DFT results

α-As2Te3 in C2/m; r²SCAN+D3(BJ); atomic volume 29.0 Å³ per atom; vs lab value: volume 28.45 Å³/atom (diffraction)
ScTiZr6Cu4 in I4mm, +2.4% biaxial strain in the (001) plane; HSE06; density of states within about 0.4 eV of the Fermi energy 0.509 states/eV per atom; strain energy Es 9.968 meV/atom; average in-plane stress (σxx + σyy)/2 (tensile > 0) 3.440 GPa
titanium monosulphide in No. 194, -3.6% uniaxial strain along [1-100]; r2SCAN; lowest zone-center optical phonon frequency (negative if imaginary) 241.2 cm-1
HfV3 in Fm-3m; OFR2; density of states within about 0.2 eV of the Fermi energy 1.716 states/eV per atom; mean Fermi velocity ⟨vF⟩ 3.388 10⁵ m/s
Ga2SrTe4 in No. 97; r2SCAN; atomic volume 33.5 Å³ per atom; vs lab value: Ga2SrTe4 (Cccm): volume 32.54 Å³/atom (diffraction)
ScBa2O3F in No. 129; vdW-DF-C09; atomic volume 16.5 Å³ per atom
Ba2SnO4 in Pbam; HSE06 (remark: without LO-TO splitting); maximum zone-center phonon frequency (no LO-TO splitting) 594 cm-1
AgPtY2 in No. 38; r2SCAN; unit-cell edge length a 4.606 Å; b 3.782 Å; c lattice constant 10.65 Å; crystallographic density Dx 8.601 g cm⁻³; average distance from each atom to its closest neighbor 2.940 Å
SnRbH2 in No. 5; HSE06; electron band mass 0.42 m0
AuTa in No. 221, 1 + 1 superlattice; rMS-RPBEl; density of states within about 0.4 eV of the Fermi energy 1.137 states/eV per atom
ordered Si0.5Ge0.5 in No. 95, +1.2% uniaxial strain along [001]; GFN1-xTB (tight binding); strain energy Es 0.842 meV/atom; σ_uniaxial (tensile > 0) 0.984 GPa
CuYS2 in No. 113; r²SCAN+D3(BJ); electron band mass 0.41 m0
LaP2O4I in No. 123; r2SCAN; calculated band-gap energy 0.00 eV
Ga3InP3As in No. 160; PET-OMat-S (machine-learned potential) (remark: without LO-TO splitting); maximum zone-center phonon frequency (no LO-TO splitting) 350 cm-1
Cd2OTe in No. 122, +1.5% biaxial strain in the (001) plane; r2SCAN (remark: doubtful: the gap is so narrow that the bands may be crossed or inverted); calculated band-gap energy 0.06 eV
Lu2LiO3H in No. 71; WC; formation enthalpy -2.68 eV/atom